Simulation summary

[rev-vdW-DF2] Sc5Cl8 [C2/m] (remark: has imaginary modes; open d shells are described poorly without a U; only collinear orders in a small cell were searched): net magnetic moment per f.u. = 0.37 Bohr magnetons, maximum on-site magnetic moment = 0.26 Bohr magnetons
[r2SCAN+rVV10//rev-vdW-DF2] Magnéli phase Ti4O7 (remark: open d shells are described poorly without a U; only collinear orders in a small cell were searched): net magnetic moment per f.u. = 1.97 Bohr magnetons, maximum on-site magnetic moment = 0.49 Bohr magnetons
[rev-vdW-DF2] MoCl5 [P-1] (remark: has imaginary modes; open d shells are described poorly without a U; only collinear orders in a small cell were searched): net magnetic moment per f.u. = 1 Bohr magnetons, maximum on-site magnetic moment = 0.82 Bohr magnetons
[optB88-vdW//rev-vdW-DF2] C15 ZrZn2 [Fd-3m] (remark: only collinear orders in a small cell were searched): net magnetic moment per f.u. = 0.82 Bohr magnetons, maximum on-site magnetic moment = 0.69 Bohr magnetons
[rev-vdW-DF2] CoO [R3m] (remark: has imaginary modes; open d shells are described poorly without a U; only collinear orders in a small cell were searched): net magnetic moment per f.u. = 0.00 Bohr magnetons, maximum on-site magnetic moment = 2.15 Bohr magnetons [experimental value: CoO (Fm-3m): ordered moment = 3.8 μB (for Co, bulk)]
[r2SCAN+rVV10//rev-vdW-DF2] MoCl4 [P-31m] (remark: has imaginary modes; open d shells are described poorly without a U; only collinear orders in a small cell were searched): net magnetic moment per f.u. = 0.00 Bohr magnetons, maximum on-site magnetic moment = 1.19 Bohr magnetons
[RPBE//rev-vdW-DF2] NbI3 [P63/mcm] (remark: has imaginary modes; open d shells are described poorly without a U; only collinear orders in a small cell were searched): net magnetic moment per f.u. = 0.00 Bohr magnetons, maximum on-site magnetic moment = 1.06 Bohr magnetons
[r2SCAN+rVV10//rev-vdW-DF2] ZrBr2 [R-3] (remark: has imaginary modes; open d shells are described poorly without a U; only collinear orders in a small cell were searched): net magnetic moment per f.u. = 0.33 Bohr magnetons, maximum on-site magnetic moment = 0.43 Bohr magnetons
[r2SCAN+rVV10//rev-vdW-DF2] Nb4O5 [P4_2/nmc] (remark: open d shells are described poorly without a U; only collinear orders in a small cell were searched): net magnetic moment per f.u. = 0.00 Bohr magnetons, maximum on-site magnetic moment = 0.30 Bohr magnetons
[r2SCAN+rVV10//rev-vdW-DF2] Hf7P4 [C2/m] (remark: only collinear orders in a small cell were searched): net magnetic moment per f.u. = 0.43 Bohr magnetons, maximum on-site magnetic moment = 0.10 Bohr magnetons
[rev-vdW-DF2] Co3O4 [Fd-3m] (remark: open d shells are described poorly without a U; only collinear orders in a small cell were searched): net magnetic moment per f.u. = 0.00 Bohr magnetons, maximum on-site magnetic moment = 2.26 Bohr magnetons [experimental value: ordered moment = 3.02 μB (normal spinel, for Co)]
[r2SCAN+rVV10//rev-vdW-DF2] monoclinic CuF2 (remark: open d shells are described poorly without a U; only collinear orders in a small cell were searched): net magnetic moment per f.u. = 0.00 Bohr magnetons, maximum on-site magnetic moment = 0.74 Bohr magnetons [experimental value: ordered moment = 0.75 μB (for Cu, at 1.9 K, by neutron diffraction, on a powder)]